DFT results

calcium metavanadate (space group Pbcn); perturbation theory (r2SCAN); electronic relative permittivity εel provided to AMSET 5.2
pyrite-type CdSe2, temperature: 600, carriers: electrons, doping: 19; phonons at Γ and the response to a field (r2SCAN+rVV10); low-frequency dielectric constant used as input to AMSET 15.5; effective energy of the polar optical phonons 18 meV
cesium protactinium fluoride (Cs2PaF7) (space group C2/c); HSE06, on the structure from r2SCAN; HSE06 electronic dielectric constant 2.40
LiV4O10 (space group P1); r2SCAN+U (remark: without scattering by spins); κL along a at 300 K (BTE, r2SCAN+U) 1.71 W/m-K; κ_lat,b (300 K, BTE, r²SCAN+U) 2.27 W/m-K; κL along c at 300 K (r2SCAN+U, phonon BTE) 1.24 W/m-K; largest eigenvalue of κ_lat (r2SCAN+U, phonon BTE, T = 300 K) 2.28 W/m-K; orientation-averaged κph at 300 K with all elements monoisotopic (Boltzmann transport, r2SCAN with a Hubbard U correction) 1.58 W/m-K
ordered Cd0.5Zn0.5Se0.5S0.5 (space group R3m); G0W0 with spin-orbit coupling; theoretical band gap 1.85 eV [experiment: Cd0.5Zn0.5Se0.5S0.5 (wurtzite, P63mc): band gap 2.43 eV (film, 300 K, optical transmission)]
barium silver germanide (BaAgGe) (space group Imm2); r2SCAN; total magnetic moment per atom 0.00 μ_B/atom
Nd3GaO6 (space group Cmc21); HSE06 (remark: 4f moments left out); total magnetic moment per atom 0.00 μ_B/atom
Bi12TiO20 (space group I23); r2SCANh; theoretical band gap 3.57 eV [experiment: band gap 3.1 eV (optical absorption edge)]
scandium oxide (Sc2O) (space group I4_1/amd), temperature: 1600; PET-MAD, by classical dynamics at 300 K; linear CTE at 300 K (MD, universal potential) 13.1 ppm/K
MnP-type IrSi (space group Pnma); r2SCAN; average volume per atom 14.1 A^3/atom [experiment: volume 13.99 Å³/atom (diffraction)]
yttrium gallium oxide (Y3GaO6) (space group Cmc2_1), (110) surface; r2SCAN+rVV10; E_vac − E_VBM 5.63 eV
ThCr2Si2-type LaCo2P2, (102) surface; r2SCAN; surface energy per unit area 1.28 J/m²
rock-salt LaS (space group Fm-3m); r2SCAN; total magnetic moment per atom 0.00 μ_B/atom
BeInAlTe4 (space group I-4); r2SCAN; formation energy per atom -0.50 eV atom⁻¹
indium aluminum nitride (InAl2N3) (space group Cmc2_1); HSE06+D3; average volume per atom 11.5 A^3/atom
ZnAlON (space group Pmc2_1); AMSET (on r2SCAN's bands); μe in the photodiode 224.7 cm²/(V s); hole drift mobility in the photodiode 32.2 cm²/(V s)
scandium titanium nitride (Sc4TiN5) (space group R-3m), spin-orbit: if heavy; r2SCAN with the coupling to phonons; linear specific heat coefficient γel (r2SCAN, incl. any SOC correction) 5.00 mJ/(mol K²)
silver magnesium aluminum telluride (AgMg2AlTe4) (space group I-42m); HSE06; average volume per atom 32.3 A^3/atom
Mn3Co4Ga (space group I4/mmm), j: 0.2, double counting: fixed, bands: r2scan, kelvin: 600; r2SCAN+DMFT at 600 K with J = 0.2 eV and a fixed double counting (remark: with mostly assumed scattering); paramagnetic DMFT electronic thermal conductivity at 600 K 24.2 W/m-K
Sc4RuAl3 (space group Im-3m), spin-orbit: if heavy; linear response in r2SCAN; electron-phonon coupling constant λ 0.96
SrSnS3 (space group Pnma); HSE06+D3; theoretical band gap 1.63 eV
Bi2Ge2Se5 (space group P-3m1); r2SCAN+rVV10; total magnetic moment per atom 0.00 μ_B/atom
ordered In0.5GaAl0.5O3 (space group Pna2_1); r2SCAN; mass per unit volume 5.80 g/cm³; formation energy with respect to competing phases 32 meV/atom; cohesive energy 5.17 eV atom⁻¹
NbFeGe (space group P-62m); r2SCAN+rVV10; total magnetic moment per atom 0.00 μ_B/atom
potassium copper selenide (KCu2Se2) (space group I4/mmm); r2SCAN; r2SCAN plasma frequency 2.65 eV; r2SCAN square-wire resistivity ρ (w = 8 nm, T = 300 K) 48.8 μΩ·cm; ρph(77 K) from Ziman's resistivity formula 9.12 μΩ·cm; r2SCAN Drude scattering time τ at 300 K 15.0 fs; temperature coefficient of the phonon-limited resistivity at 300 K in r2SCAN 0.348 % per K; ρ_max/ρ_min over crystal directions in r2SCAN 7.18
Ta5Ge3 (space group I4/mcm); Ziman's formula (on r2SCAN's electron-phonon coupling, with PBEsol's spin-orbit correction); r2SCAN phonon-limited temperature coefficient of resistivity α at 300 K with any correction for spin-orbit coupling 0.356 % per K
RbBaBr3 (space group R3c); r2SCAN+rVV10; formation energy per atom -2.25 eV atom⁻¹
potassium tin arsenide (KSnAs) (space group P6_3mc); r2SCAN; formation energy per atom -0.50 eV atom⁻¹
La4GeSbTe2 (space group P2/m); PBEsol; average volume per atom 32.3 A^3/atom
Sc2GeTe4 (space group R-3m); r2SCAN; mass per unit volume 5.31 g/cm³; formation energy with respect to competing phases 79 meV/atom; cohesive energy 3.97 eV atom⁻¹
GeSb2Te4 (space group R-3m), (0001) surface; r2SCAN+rVV10; surface energy per unit area 0.16 J/m²
antiperovskite Sr3SbN (space group Pm-3m), gap: G0W0, wavelength: 193, thickness: 500; an independent-particle absorption spectrum (r2SCAN, shifted to G0W0's gap); theoretical blueshift of the optical absorption onset from the electronic band gap 0.05 eV; 193 nm refractive index 0.72; birefringence Δn at 193 nm 0.000